Simulation summary

v2-sregTM run on (10-10)-oriented Co2AlSi2 surface in P-3m1, film thickness 6.7 Å finished: electronic density of states near the Fermi level (within about 0.2 eV) = 0.503 states/eV per atom
HSE run on ordered Hf0.2Ti0.8C in C2/m finished: calculated VBM–CBM gap = 0.00 eV
BEEF-vdW run on La8As3PSe4 in R-3m, Sr substituting for La (Sr_La) (next to 2 As, 1 P and 3 Se), 1/16 substitution finished: electronic density of states near the Fermi level (within about 0.4 eV) = 0.484 states/eV per atom
r²SCAN run on ilmenite-type ZnSnO3 in R-3, Hf substituting for Zn, 1 in 8 (remark: doubtful: two programs disagree under PBEsol) finished: ΔE_sub = -3.51 eV
LDA run on SnGe5Te6 in Pm finished: calculated largest energy gap near the Fermi level = 0.303 eV, calculated energy gap between occupied and unoccupied states = 0.303 eV
r²SCAN+rVV10 run on ordered MoS0.5Te1.5 in P3m1, neutral Te vacancy (V_Te) (site 4 of 6), supercell size: 36 atoms, reference: pure elements finished: E_f = 2.53 eV
HSE run on Ca3IrSn3 in P-1, neutral interstitial N atom (N_i), 28-atom supercell finished: electronic density of states near the Fermi level (within about 0.4 eV) = 0.339 states/eV per atom
LDA run on (100)-oriented Rh2In2Sn surface in P4/mbm, film thickness 10.6 Å finished: vacuum work function = 4.49 eV
r²SCAN run on (10-10)-oriented LiCl surface in P63/mmc, film thickness 12.3 Å finished: E_vac − E_VBM = 7.90 eV
HSE run on Bi3GaO6 in P21/c, (001) surface, 4.1 Å film (remark: doubtful: the cell's symmetry or starting geometry may have kept it from a lower structure) finished: calculated VBM–CBM gap = 2.74 eV
GGA-PBEsol run on (001)-oriented YbB12 surface in Fm-3m, film thickness 3.7 Å finished: calculated VBM–CBM gap = 0.00 eV [lab value: bulk YbB12 (Fm-3m): band gap 0.03 eV (optical conductivity)]
GGA-PBEsol run on (110)-oriented MgSnN2 surface in I-42d, film thickness 6.8 Å finished: E_vac − E_CBM = 4.39 eV